DFT results

| compound | space group | case | experiment | functional | remark | result |
|---|---|---|---|---|---|---|
| HfSiC2 | P-4m2 | - | - | GGA-PBE | without LO-TO splitting | highest-frequency Γ mode without LO–TO splitting 748 cm⁻¹ |
| ullmannite-type PdSbS | - | - | - | PET-OMAD-S (machine-learned potential) | without LO-TO splitting | highest-frequency Γ mode without LO–TO splitting 281 cm⁻¹ |
| MgO | - | - | shear modulus = 129 GPa, Young's modulus = 310 GPa (ceramic, 298 K), C11 = 289 GPa (rock-salt), C12 = 95 GPa (cubic, single crystal, 298 K) | GGA-PBEsol | - | direction-averaged hole mass mh (harmonic mean) 0.843 m_0; G_VRH 124.9 GPa; isotropic Young's modulus in the Voigt–Reuss–Hill (VRH) scheme 296.4 GPa; elastic stiffness c11 292.0 GPa; elastic stiffness c12 90.36 GPa |
| half-Heusler ZnLiAs | F4̄3m, No. 216 | external pressure of 16 GPa | ZnLiAs (F-43m) at ambient pressure: band gap = 1.51 eV (300 K, optical absorption edge) | WC | - | calculated band gap 0.7 eV |
| HgBaO₂ | R3̄m, No. 166 | - | - | GGA-PBEsol | - | low-frequency dielectric constant 8 |
| Ge₃Si | P3m1, No. 156 | -3% (0001) biaxial strain | - | rSCAN | - | volume per atom 21 Å³/atom |
| Ru₂Nb | I4/mmm, No. 139 | - | - | PW91 | - | DOS within ~0.2 eV of EF 0.827 states/eV per atom; average vF 4.298 10⁵ m/s |
| Ga₂Ca | R3̄m, No. 166 | - | - | GGA-PBEsol | - | softest optical mode frequency at q = 0 (negative if unstable) 130.0 cm⁻¹ |